{"formula": "WGeSi", "sg": "Cmmm", "xc": "r2SCAN meta-GGA", "D(E) averaged from about 0.2 eV below to about 0.2 eV above EF [states/eV per atom]": 0.121, "Drude ħω_p (rms average over x, y and z) [eV]": 2.665, "product of resistivity and electron mean free path, averaged over directions [10⁻¹⁶ Ω m²]": 50.51}
{"formula": "Cl2SSc2Se", "sg": "Pmm2, no. 25", "xc": "DFT-LDA", "calculated VBM–CBM gap [eV]": 1.2}
{"formula": "NSnSr", "sg": "P4/nmm, no. 129", "xc": "DFT (PBEsol)", "volume per atom [Å^3/atom]": 21}
{"formula": "PtS3Se5Zr3", "sg": "P3m1, no. 156", "xc": "rev-vdW-DF2", "remark": "doubtful: it includes the strain energy of another functional's geometry", "E_form [eV/atom]": -1.2}
{"formula": "Ba2SnPbO6", "sg": "C2/m", "case": "+2% uniaxial strain along [100], other dimensions held", "xc": "HSE06 hybrid DFT", "calculated VBM–CBM gap [eV]": 1.2}
{"formula": "Ag2HgS4Sn", "sg": "I-42m, no. 121", "case": "ε_[001] = +1%, uniaxial", "xc": "r2SCAN meta-GGA", "lowest ω_opt(Γ) (< 0 if imaginary) [cm-1]": 23.81}
{"formula": "Fr5CuO2Po", "sg": "P4/mmm", "case": "+1.5% uniaxial strain along [110]", "xc": "r2SCAN meta-GGA", "volume per atom [Å^3/atom]": 41}
{"formula": "AlB2-type zirconium diboride", "case": "+1.5% shear deformation between [0001] and [1-100]", "xc": "optB86b-vdW", "D(E) averaged from about 0.2 eV below to about 0.2 eV above EF [states/eV per atom]": 0.110, "strain energy [meV/atom]": 1.811, "τ_shear [GPa]": 3.800}
{"formula": "Sb4Se3", "sg": "Pnma, no. 62", "case": "under an applied pressure of 0.5 GPa", "xc": "TASK", "calculated smallest valence-to-conduction band gap at the same k-point [eV]": 1.724}
{"formula": "MgPd2Pt2", "sg": "Immm, no. 71", "xc": "PBEsol+DMFT", "calculated VBM–CBM gap [eV]": 0.0}
{"formula": "AcKSeTe", "sg": "R3m, no. 160", "xc": "DFT (PBEsol)", "CBM effective mass [mₑ]": 0.51}
{"formula": "CdSTe3Zn3", "sg": "Amm2, no. 38", "xc": "r2SCAN meta-GGA", "hole conductivity effective mass (directional harmonic mean) [mₑ]": 0.259, "ω_max(Γ) of the simulation cell [cm-1]": 267.1}
{"formula": "YV2Sn2", "sg": "I4/mmm", "xc": "OFR2", "E_form [eV/atom]": -0.2}
{"formula": "Ag2CdTe4V", "sg": "I-42m, no. 121", "xc": "r2SCAN meta-GGA", "lowest ω_opt(Γ) (< 0 if imaginary) [cm-1]": 32.75}
{"formula": "Ca2LaO6Ru", "sg": "P-1, no. 2", "xc": "DFT (PBEsol)", "remark": "not the ground state; without LO-TO splitting", "ω_max(Γ) [cm-1]": 709}
{"formula": "CuAg", "sg": "P-6m2", "xc": "r2SCAN meta-GGA", "lowest ω_opt(Γ) (< 0 if imaginary) [cm-1]": 89.78, "ρph(300 K) in the ab plane [μΩ cm]": 3.941, "phonon-induced electrical resistivity in the c direction at 300 K [μΩ cm]": 3.948, "electron-phonon mass enhancement parameter λ": 0.268, "conduction-electron mean free path at 300 K [nm]": 20.91}
{"formula": "CV2", "sg": "P-3m1, no. 164", "case": "+1.8% shear deformation between [0001] and [1-100]", "xc": "r2SCAN meta-GGA", "remark": "without LO-TO splitting", "ω_max(Γ) [cm-1]": 686}
{"formula": "ZnCdAt4", "sg": "P2/m", "xc": "HSE06+D3", "crystal density [g/cm^3]": 7.499, "mean NN distance [Å]": 2.978, "average distance from Cd to its 6 nearest neighbors [Å]": 3.063, "average distance from Zn to its 6 nearest neighbors [Å]": 2.961}
{"formula": "As2CsK2Rb3", "sg": "P3m1, no. 156", "case": "ε_[0001] = +2%, uniaxial", "xc": "r2SCAN meta-GGA", "calculated smallest valence-to-conduction band gap at the same k-point [eV]": 0.439}
{"formula": "Au2LiSi", "sg": "Fm-3m, no. 225", "xc": "AM05", "K0 [GPa]": 112}
{"formula": "HfZrPtS6", "sg": "P3m1", "case": "+1.5% biaxial strain in the (0001) plane", "xc": "mBEEF", "calculated VBM–CBM gap [eV]": 1.0}
{"formula": "F2InO6ScSe2", "sg": "Pm, no. 6", "xc": "r2SCAN meta-GGA", "remark": "without LO-TO splitting", "ω_max(Γ) [cm-1]": 872}
{"formula": "BaFeO3", "sg": "Pm-3m, no. 221", "case": "under biaxial strain of -1.5% in the (001) plane", "xc": "BEEF-vdW", "volume per atom [Å^3/atom]": 12, "experiment": "unstrained BaFeO3 (R3m): volume = 13.08 Å³/atom (293 K, diffraction)"}
{"formula": "Hf8Pd", "sg": "I4/mmm", "xc": "r2SCAN+SOC", "D(E) averaged from about 0.2 eV below to about 0.2 eV above EF [states/eV per atom]": 1.150}
{"formula": "ordered Cd0.75Zn0.25Se", "sg": "Amm2, no. 38", "case": "+3.6% shear deformation between [010] and [100]", "xc": "DFT (PBEsol)", "lowest ω_opt(Γ) (< 0 if imaginary) [cm-1]": 32.49}
{"formula": "B1 magnesium selenide", "case": "ε_[111] = -2%, uniaxial", "xc": "r2SCAN meta-GGA", "remark": "without LO-TO splitting", "ω_max(Γ) [cm-1]": 190}
{"formula": "Rb2KInIBr3", "sg": "Pm", "xc": "r2SCAN meta-GGA", "ω_max(Γ) of the simulation cell [cm-1]": 125.5, "mixing enthalpy with respect to P2/m Rb2KInBr4 and P2/m Rb2KInI4 [meV/atom]": 7.593}
{"formula": "C2NVZr2", "sg": "P-3m1, no. 164", "xc": "r2SCAN meta-GGA", "D(E) averaged from about 0.2 eV below to about 0.2 eV above EF [states/eV per atom]": 0.221, "Drude ħω_p (rms average over x, y and z) [eV]": 3.412, "intraband plasma energy for polarisation parallel to the basal plane [eV]": 3.816, "unscreened plasma frequency along c [eV]": 2.407, "product of resistivity and electron mean free path, averaged over directions [10⁻¹⁶ Ω m²]": 21.48, "basal-plane resistivity scaling figure of merit (ρ0λ) [10⁻¹⁶ Ω m²]": 17.30}
{"formula": "Al2GaN3", "sg": "P6_3mc, no. 186", "case": "under biaxial strain of -0.5% in the (0001) plane", "xc": "r2SCAN meta-GGA", "remark": "without LO-TO splitting", "ω_max(Γ) [cm-1]": 872}
{"formula": "tin disulfide", "sg": "Fd-3m, no. 227", "xc": "DFT-LDA", "volume per atom [Å^3/atom]": 23}
{"formula": "Al2KRbSi2", "sg": "P4mm, no. 99", "xc": "HSE06 hybrid DFT", "calculated VBM–CBM gap [eV]": 0.0}
{"formula": "LiTa2", "sg": "P2_1/m, no. 11", "case": "under an applied pressure of 15 GPa", "xc": "CHGNet 0.3.0 (machine-learned potential)", "remark": "doubtful: it relaxed to a cell whose proportions differ from the given one's by over 8%; without LO-TO splitting", "ω_max(Γ) [cm-1]": 428}